crystal	space group	system	method	remark	net magnetic moment [μB/atom]	observed
YVAs2	P4/mmm	+3% biaxial strain in the (001) plane	LDA	-	0.00	-
HTT La2NiO4	-	under an applied pressure of 2 GPa	revPBE	-	0.16	-
rokühnite (H4FeO2Cl2)	-	-	r2SCAN	-	0.44	saturation moment per atom 0.4722 μB (in a saturating field, 4 K, static-field magnetization)
WMo2VS8	P3m1	-1.5% biaxial strain parallel to (0001)	PBE+D3(BJ)	-	0.06	-
CuFeC2O6	R-3	-	r2SCAN0	-	0.50	-
ScFeGe	P-62m	+1.6% uniaxial strain along [0001]	AM05	-	0.60	-
Co3Bi4O6F6	P1	-	r2SCAN	-	0.16	-
MnNiBr4	P4/nbm	-	vdW-DF2	-	0.50	-
Ni4BiB3O10	Cm	-	r2SCAN	-	0.00	-
Co5Cu	P-6m2	(0001) plane strained biaxially by +3%, remaining dimensions unchanged	PBE	-	1.36	-
Sr2RuNbO6	I4/m	(001) plane strained biaxially by +1.5%, remaining dimensions unchanged	PBEsol+D3(BJ)-ATM	-	0.10	-
NaCrSe2	C2/m	at 1 GPa	mBJ	not the ground state	0.00	NaCrSe2 (R-3m) at ambient pressure: saturation moment per atom 0.75 μB (single crystal, in a saturating field, 2 K, SQUID magnetometry)
ScTi2FeO6	R3	-	PBEsol	-	0.30	-
Ni3Au	Pm-3m	-	PBEsol	doubtful	0.37	Ni0.75Au0.25 (alloy, Fm-3m): saturation moment per atom 0.32 μB (quenched solid solution, from saturation magnetisation extrapolated to 0 K)
TiReS3Se	P3m1	-	r2SCAN	-	0.13	-
LiLaVAs2	Pmmm	spins alternating (100) planes	WC	-	0.00	-
Sr2FeVO6	P4/mmm	-	PBE	-	0.30	-
Lu3NiO6	Cmc21	-	PBE+U	-	0.30	-
Mg3MnAl9Si5	P-62m	-	PBE	-	0.00	-
MnSb2FeO6	C2/c	-	r2SCAN	-	0.10	-
Y3Mn6Al2	I-42m	-	PBE	-	0.00	-
Ba2FeNbO6	I4/mmm	-	PBEsol	-	0.50	-
Fe2CoPt	Amm2	-	AM05	-	1.87	-
KFe2BiAs	I4mm	+1.5% biaxial strain parallel to (100)	PBEsol	-	0.74	-
Cu2CdSnO4	P4mm	-	r2SCAN+rVV10	doubtful	0.07	-
NiO	Fm-3m	-	PBE	not the ground state; doubtful	0.89	-
CoTi2O4	Fd-3m	-	LDA	-	0.24	-
PdFe	R-3m	-	WC	-	1.57	PdFe (disordered fcc, Fm-3m): saturation moment per atom 1.5 μB (298 K, atomically disordered)
PbMnI4	R-3m	-0.5% biaxial strain parallel to (0001)	PBE+D3(BJ)	-	0.83	-
MnBi2Te4	-	nanosheet, +3% in-plane biaxial strain	WC	-	0.71	-
τ-MnAl	-	-	PBE	-	1.20	-
MoReTe4	P-6m2	-	LDA (VWN)	-	0.00	-